Simulation summary

DFT-PBEsol gives BaMnSb2 [I4/mmm] (+3% biaxial strain in the (001) plane) a total magnetic moment per atom of 0.0 μB/atom.

DFT-PBEsol predicts that ruthenium niobium oxide (RuNbO4) [Cmmm] (biaxially strained by -1% in the (001) plane) has a lattice parameter a of 6.432 Å, a cell length b of 6.533 Å, a lattice constant c of 3.119 Å, a ρ_calc of 6.537 g/cm3, a ⟨d_NN⟩ of 1.988 Å and a minimum first-shell distance around Nb of 1.984 Å.

PBE+U gives strontium copper chromium oxide (Sr3CuCrO6) [C2/c] a formation energy from the elements of -2.5 eV atom⁻¹.

DFT-PBE gives GaAl2P2As [Imm2] a lattice parameter a of 3.947 Å, a cell length b of 11.84 Å, a lattice constant c of 5.580 Å, a ρ_calc of 3.318 g/cm3 and a ⟨d_NN⟩ of 2.399 Å.

DFT-PBE predicts that HT-clinoenstatite MgSiO3 (uniaxial strain ∥ [001]: +2%) has a volume of 11 A^3/atom. In experiments on unstrained MgSiO3 (Pbca), the volume is 10.41 Å³/atom (diffraction).

PBE+D3(BJ) gives GaAlB2N4 [P-6m2] (P = 4 GPa) a volume of 10 A^3/atom.

DFT-PBE predicts that the Co-Ni-Cu compound CoNiCu [Imm2] has an electronic density of states near the Fermi level (within about 0.2 eV) of 1.139 states/eV per atom, an avg. Fermi velocity v_F of 2.409 10⁵ m/s, an electron spin polarization in an energy window around E_F of -72.96 % and a largest local spin magnetic moment μ_spin of 1.674 Bohr magnetons.

DFT-r2SCAN gives PrBi2O4I [P4/mmm] an electronic density of states near the Fermi level (within about 0.2 eV) of 0.284 states/eV per atom, an electron spin polarization in an energy window around E_F of 92.92 % and a largest local spin magnetic moment μ_spin of 1.782 Bohr magnetons.

PBE0@PBE predicts that lithium indium aluminum telluride (Li2InAlTe4) [I-4] has a calculated band gap E_g of 3.2 eV.

DFT-r2SCAN gives elpasolite Cs2LiYCl6 [Fm-3m] (uniaxial strain ∥ [110]: +2%) (remark: without LO-TO splitting) a highest optical phonon frequency at Γ of 279 1/cm.

PBE+U gives the Gd-Mn-Ga-Sn compound Gd4Mn3Ga8Sn8 [P4/mmm] a volume of 22 A^3/atom.

DFT-PBEsol gives KNiPS4 [P4_2/mnm] (+3% equibiaxial strain in (001), other strain components zero) a strain-induced change in total energy of 8.681 meV/atom and a half-trace of the in-plane stress tensor (compression negative) of 1.823 GPa.

DFT-PBE gives HgGeNAs [P3m1] (at the lattice parameters of HgSiNAs) a lowest optical-branch frequency at the BZ center (negative for an imaginary mode) of 44.40 1/cm.

DFT-PBEsol predicts that MgHg3 [Pm-3m] has a calculated band gap E_g of 0.0 eV.

LAK predicts that AuSbO2 [P3m1] (remark: doubtful) has a m_e* of 0.98 m_e.

MACE-MPA-0 (machine-learned potential) gives VMnN [I-4m2] a volume of 10 A^3/atom.